Computed values

Within DFT (r2SCAN), delta′-NNb is found to have a V/N of 10.8 Å^3/atom. Measurements on it find a volume of 10.55 Å³/atom (diffraction).

Within GLLB-SC, LiAsO3 in R-3c (+1.5% biaxial strain in the (0001) plane, other dimensions held) (remark: doubtful) is found to have a hole effective mass (harmonic mean over directions) of 1.933 mₑ.

Within PET-OMAD-S+D3(BJ) (machine-learned potential), rutile (O₂Ti) is found to have a softest optical mode frequency at q = 0 (negative if unstable) of 54.81 cm⁻¹.

MnRhNiPb in F-43m was studied in RPBE, where its net magnetization equals 1.15 μB/atom.

Au4InBi in R3 (+3% uniaxial strain along [0001], other dimensions held) was studied in DFT (LDA) (remark: without LO-TO splitting), where its highest-frequency Γ mode without LO–TO splitting equals 205 cm⁻¹.

HfO₆SnSr₂ in P4/mmm was studied in revPBE, where its theoretical lowest direct band-gap energy E_dir equals 4.029 eV.

Within DFT-PBEsol, CdHg2S3 in Cm (-3% biaxial strain in the (100) plane, other dimensions held) is found to have a mean distance to the closest neighbouring atom of 2.481 angstrom, a shortest S–neighbor distance in the first coordination shell of 2.478 angstrom and a first-shell S bond distance (max.) of 2.507 angstrom.

Within DFT (LDA), Ge₂IrMo in P2₁ is found to have an E_form of -0.16 eV atom⁻¹.

hcp Al in P63/mmc (started as hcp) was studied in DFT (LDA), where its theoretical electronic band gap equals 0.00 eV. Experimentally, Al (phase not stated) has a band gap of 0 eV (a metal, no gap).

Within DFT (r2SCAN), C₄GeSi₄Sn in P3m1 is found to have an E_form of 0.20 eV atom⁻¹.

Within DFT (r2SCAN), B₃GaIn₄N₈ in P3m1 is found to have a V/N of 11.4 Å^3/atom.

CdZnO2 in Cm was studied in DFT-PBE, where its V/N equals 14.6 Å^3/atom.

Within DFT (LDA), Ca₂F₈PbSn in P4mm is found to have an E_form of -3.26 eV atom⁻¹.

Within DFT (LDA), AsGa₂In₂P₃ in Pmm2 (-2% uniaxial strain along [100]) is found to have a CBM effective mass of 0.05 mₑ.

Within SCAN, wurtzite SZn in P6₃mc (+1.5% biaxial strain in the (10-10) plane) is found to have a V/N of 19.7 Å^3/atom. Experimentally, unstrained SZn (P63mc) has a volume of 19.81 Å³/atom (diffraction).

InAlO3 in C2/m (+1.5% uniaxial strain along [001]) was studied in DFT-PBEsol, where its V/N equals 11.9 Å^3/atom.